Task: estimate the PBEsol+U result for ordered Mg0.5Zn0.5S0.5Se0.5 (P3m1, trigonal) (under an applied pressure of 1.5 GPa).
Answer: effective mass of electrons 0.18 m_e

Q: What does PET-OMat-S+D3(BJ) (machine-learned potential) give for ordered Ge0.5Si2.5N4 (I-4, tetragonal) (under biaxial strain of +1.6% in the (001) plane, other dimensions fixed)?
A: The energy relative to the unstrained structure is 8.400 meV per atom and the mean in-plane stress σ∥ (positive = tensile) is 8.271 GPa.

Task: estimate the r2SCAN result for WVO4 (Cmmm, orthorhombic).
Answer: total magnetic moment per atom 0.37 μ_B/atom

Q: What does PBE give for TiTa2Nb2N5 (R3m, rhombohedral) (under an applied pressure of 12 GPa)?
A: The volume is 10.2 Å³/atom.

Q: What does MS2 give for rhombohedral Sb (R-3m) (at 1.5 GPa) (remark: doubtful)?
A: The density of states within about 0.2 eV of the Fermi energy is 0.147 states/eV per atom.

Q: What does SevenNet-0 (machine-learned potential) give for ordered In0.625Al0.375P (R3m, rhombohedral) (R3m-type order, 12% pairs of dissimilar atoms)?
A: The ΔHf is -0.35 eV atom⁻¹.

Q: What does r2SCAN+D3(BJ)-ATM give for RbTaO3 (Amm2, orthorhombic)?
A: The volume is 13.2 Å³/atom.
In the lab, RbTaO3 (C2/m) shows a volume of 16.53 Å³/atom (diffraction).

Task: estimate the LDA (VWN) result for Pb2TiRuO6 (P4/mmm, tetragonal).
Answer: density of states within about 0.2 eV of the Fermi energy 0.409 states/eV per atom and max. atomic spin moment ms 0.000 μB

Task: estimate the BLYP result for Zn2CrGe2 (Imm2, orthorhombic) (remark: doubtful: it relaxed to a cell whose proportions differ from the given one's by over 8%).
Answer: ΔHf 0.15 eV atom⁻¹

Task: estimate the PBEsol result for TaSnS2Te2 (Imm2, orthorhombic).
Answer: mass density 6.089 g cm⁻³, average nearest-neighbour interatomic distance 2.583 Å, a 7.085 Å, b lattice parameter 8.238 Å, lattice parameter c 11.57 Å and average Ta-site bond length (3 nearest neighbors) 2.405 Å

Task: estimate the r2SCAN result for ordered YSc1.5AlIn0.5N4 (Pmm2, orthorhombic).
Answer: a 3.169 Å, b lattice parameter 4.634 Å, lattice parameter c 12.75 Å, mass density 5.266 g cm⁻³, average nearest-neighbour interatomic distance 2.190 Å and minimum first-shell coordination distance d_min of Y 2.281 Å

Task: estimate the PBE result for a sheet of ZrMo2O8 (+2% biaxial strain in its plane).
Answer: electron affinity 5.54 eV